Q: What does r²SCAN give for ZrF4 [P21/c]?
A: The atomic volume is 12.0 Å³ per atom.
Experiment gives ZrF4 (P42/m) a volume of 12.04 Å³/atom (293 K, diffraction).

Task: estimate the r²SCAN+U result for CuBO3 [R-3c].
Answer: atomic volume 8.5 Å³ per atom